Compound & Symmetry & System & experiment & Functional & Remark & Volume [Å³ per atom] \\
\hline
GeNiSiTi & #31 & - & - & MACE-MPA-0 (machine-learned potential) & - & 13.7 \\
SZn & #156 & at 2 GPa & SZn (4-layer polytype, P63mc) at ambient pressure: volume 19.81 Å³/atom (diffraction) & Stillinger-Weber (force field) & - & 19.3 \\
MgMnSe2 & #123 & at 2.5 GPa & - & r2SCAN & not the ground state & 19.8 \\
Pt2Se10Sn2Ta & #164 & +0.8% uniaxial strain along [1-100] & - & r2SCAN+D3(BJ) & - & 23.5 \\
AlBaCuF6 & #149 & at 1.5 GPa & - & r2SCAN & - & 14.8 \\
Ag3CoSc4 & #123 & +2.4% uniaxial strain along [001] & - & PBEsol & - & 18.2 \\
Nb2MoRu & P4/mmm & - & - & OFR2 & - & 16.0 \\
HfNi4S4 & I-42m & - & - & AM05 & - & 16.1 \\
Cu4S & #114 & - & - & SevenNet-l3i5 (machine-learned potential) & doubtful & 13.1 \\
Ge2Zr & #191 & - & Ge2Zr (Cmcm): volume 17.78 Å³/atom (diffraction) & OFR2 & - & 18.7 \\
Ge4HfTi5 & #83 & - & - & r2SCAN & - & 16.5 \\
BaNbS3 & Pm-3m & +1.5% biaxial strain in the (001) plane & - & MS-PBEl & - & 23.9 \\
Ge2SeTe & #123 & -1% uniaxial strain along [110] & - & r2SCAN+rVV10 & - & 23.9 \\
Hg3Pb2S2Te3 & #8 & - & - & MACE-MPA-0 (machine-learned potential) & - & 35.6 \\
Ga2Mg3N8P2Zn & #1 & - & - & PET-OMat-S (machine-learned potential) & - & 11.2 \\
AlCr5GaMo & #25 & +2.4% biaxial strain in the (001) plane & - & r2SCAN & - & 12.8 \\
AsBa4Cl5 & #71 & - & - & MACE-MPA-0 (machine-learned potential) & - & 37.3 \\
Hf2Fe7 & C2/m & - & - & PET-OMat-S (machine-learned potential) & - & 13.3 \\
Br6GaTi & #148 & - & - & HSE06 & - & 27.5 \\
CoH6NaZn & #149 & - & - & HSEsol & - & 9.0 \\
MgSe2Te2Zn3 & #35 & - & - & PBEsol & - & 26.1 \\
CdHg2Te3 & #22 & - & - & PBEsol & - & 26.7 \\
CoGeSi & #62 & -2% uniaxial strain along [010] & - & r2SCAN & - & 13.9 \\
HfTi2Fe3Ir3Ga3 & Imm2 & - & - & r2SCAN & - & 13.6 \\